First-principles data

[GGA-PBE] HfZrO4 [Pc], +2% uniaxial strain along [010]: lattice constant a = 5.084 Å, lattice constant b = 5.178 Å, lattice constant c = 5.268 Å, density = 7.993 g/cm³, mean distance to the nearest neighbour = 2.089 Å, shortest distance from Zr to its first shell of neighbours = 2.051 Å
[GGA-PBEsol] ReMoTe4, two-dimensional structure: density of states within about 0.2 eV of the Fermi level = 0.357 states/eV per atom, mean in-plane Young's modulus of the sheet = 78.73 N/m
[GGA-PBEsol] MgZnNF [P-6m2]: calculated band gap = 0.00 eV
[GGA-PBE] Ti2Mo5CrN8 [P3m1]: volume = 9.8 Å³/atom
[r²SCAN] ScGa4Al3N8 [Pm]: shortest distance from Sc to its first shell of neighbours = 2.015 Å, longest distance from Sc to its first shell of neighbours = 2.117 Å
[SevenNet-0 (machine-learned potential)] Fe3Co4PtNi4 [Pmm2]: bulk modulus = 162 GPa
[r²SCAN] Ru4Pt [P-3m1], -3% biaxial strain in the (0001) plane: strain normal to the (0001) plane = 2.128 %
[MACE-MPA-0 (machine-learned potential)] AgCoAsCl [R3m] (remark: without LO-TO splitting): highest zone-center phonon = 223 cm-1
[SevenNet-0 (machine-learned potential)] W2MoCrN4 [P-3m1]: elastic constant C44 = 25.87 GPa, Poisson's ratio (Hill average) = 0.416, longitudinal speed of sound in a polycrystal = 6.311 km/s, transverse speed of sound in a polycrystal = 2.394 km/s, elastic Debye temperature = 376.3 K
[PET-OMat-S (machine-learned potential)] AgS4Cl [I4_1/amd] (remark: without LO-TO splitting): highest zone-center phonon = 627 cm-1
[CHGNet 0.3.0 (machine-learned potential)] WMoO6 [P4cc] (remark: doubtful): lowest optical phonon at the zone centre (negative if imaginary) = -93.23 cm⁻¹
[RPBE] zinc-blende ZnS [F-43m]: calculated smallest direct gap = 2.280 eV [measured: band gap = 3.68 eV (zinc blende, direct, bulk)]
[r²SCAN] In2AlN3 [I-4m2]: shear modulus (Hill average) = 73.03 GPa, Young's modulus (Hill average) = 190.3 GPa, elastic constant C11 = 285.8 GPa, elastic constant C12 = 62.92 GPa, elastic constant C13 = 134.4 GPa
[r2SCAN+rVV10] bcc Mo: volume = 15.6 Å³/atom [measured: volume = 15.58 Å³/atom (diffraction)]
[GGA-PBEsol] PbHgTe2 [P4/mmm], on the lattice of CdHgTe2 (remark: doubtful): density of states within about 0.2 eV of the Fermi level = 0.409 states/eV per atom, mean Fermi velocity = 6.222 10⁵ m/s
[r²SCAN] NbWZr2Se8 [P3m1], at 6 GPa: density of states within about 0.4 eV of the Fermi level = 0.346 states/eV per atom
[GGA-PBE] YLiOSe [P3m1]: electron effective mass = 0.83 m_e
[GLLB-SC] Li2CdSiO4 [C2/m], -1.2% biaxial strain in the (001) plane: calculated smallest direct gap = 4.834 eV
[r²SCAN] TaMoN2 [P6_3/mmc], -0.75% biaxial strain in the (10-10) plane: volume = 10.3 Å³/atom
[GGA-PBEsol] Fe2AsSb [Amm2]: density = 8.540 g/cm³, mean distance to the nearest neighbour = 2.417 Å, lattice constant a = 4.975 Å, lattice constant b = 11.34 Å, lattice constant c = 6.375 Å, mean distance from the Fe site to its first shell of neighbours = 2.525 Å
[GGA-PBEsol] Ge3Si11 [Imm2], at 1.5 GPa: electron effective mass = 0.28 m_e
[PBE+U] KNa5NiO4 [Cc]: formation energy = -1.34 eV/atom
[PBE+D3(BJ)] Mg4H2O5 [P-3m1], +0.5% uniaxial strain along [1-100]: volume = 8.6 Å³/atom
[r²SCAN] anti-CdCl2-type Cs2O [R-3m], -1.5% biaxial strain in the (0001) plane: lowest optical phonon at the zone centre (negative if imaginary) = 51.99 cm⁻¹